Simulation summary

Crystal & Space group & System & Method & Remark & Volume [Å³ per atom] & observed \\
\hline
Ga2Mo2LaC & P4/mmm, tetragonal & - & DFT-HSE06 & - & 17 & - \\
AlB2-type ScB2 & - & -1.5% uniaxial strain parallel to [0001] & OFR2 & - & 10 & unstrained ScB2 (P6/mmm): volume = 10.08 Å³/atom (diffraction) \\
In4ZnSb4S & R3m, rhombohedral & - & PET-OMat-S (machine-learned potential) & - & 34 & - \\
Al2ZnO4 & Imma, orthorhombic & - & DFT-r2SCAN & - & 9 & Al2ZnO4 (Fd-3m): volume = 9.44 Å³/atom (diffraction) \\
PbSnIn2 & I-4m2, tetragonal & +2% uniaxial strain parallel to [010] & PET-OMAD-S (machine-learned potential) & doubtful: it relaxed to a cell whose proportions differ from the given one's by over 8% & 27 & - \\
Ga3AlAsSb3 & P3m1 & -2% uniaxial strain along [11-20] & DFT-r2SCAN & - & 27 & - \\
ordered MgS0.2Se0.8 & Immm, orthorhombic & - & OFR2 & - & 19 & - \\
InZnCu & F-43m, cubic & - & SG4 & - & 18 & - \\
VZrBr6 & P-31m, trigonal & - & optPBE-vdW & - & 31 & - \\
AuCoS2 & R-3m & - & CAM-B3LYP & - & 17 & - \\
Sn2Si7C & R3m, rhombohedral & - & MACE-MPA-0 (machine-learned potential) & - & 21 & - \\
HfSe & P63/mmc & - & OFR2 & - & 19 & - \\
Pt4LaCa & F-43m, cubic & - & MS-B86bl & - & 19 & - \\
AuAg5Mg3Ca3 & Cm, monoclinic & - & DFT-PBEsol & - & 22 & - \\
SnInCd2Sr & Fmm2, orthorhombic & - & DFT-PBEsol & - & 27 & - \\
GaBAsSb & Pmm2, orthorhombic & - & OFR2 & - & 20 & - \\